Simulation summary

Compound & Space group & Case & Method & Theoretical bandgap [eV] & experimental value \\
\hline
zinc-blende ZnSe & F$\bar{4}$3m, #216 & - & HSE & 2.52 & band gap = 2.67 eV (cubic, 300 K) \\
Hf$_3$S$_4$Se$_2$ & Cm, #8 & ultrathin sheet, 1 layer & PBE0@PBE & 2.31 & - \\
NaCl-type InTe & - & - & PBE+D3(BJ) & 0.00 & InTe (I4/mcm): band gap = 0.22 eV (polycrystal, optical absorption) \\
BiRuO$_3$(11$\bar{2}$0) surface & R3c, #161 & 5.8 Å film & r²SCAN & 0.00 & - \\
ZrTiO4 & I-4m2 & (100) surface, 3.9 Å film & HSE & 5.35 & bulk ZrTiO4 (alloy, Pbcn): band gap = 3.65 eV (diffuse reflectance at room temperature) \\
Cu2AsBr & P3m1 & - & PBEsol+SOC & 0.00 & - \\
K$_2$Na$_2$SiGeAs$_4$ & C2, #5 & - & HSE06@PBE & 1.36 & - \\
CdI2-type SnSe$_2$ & - & ultrathin sheet, 2 layers & WC & 0.58 & bulk SnSe2 (P-3m1): band gap = 1.0 eV \\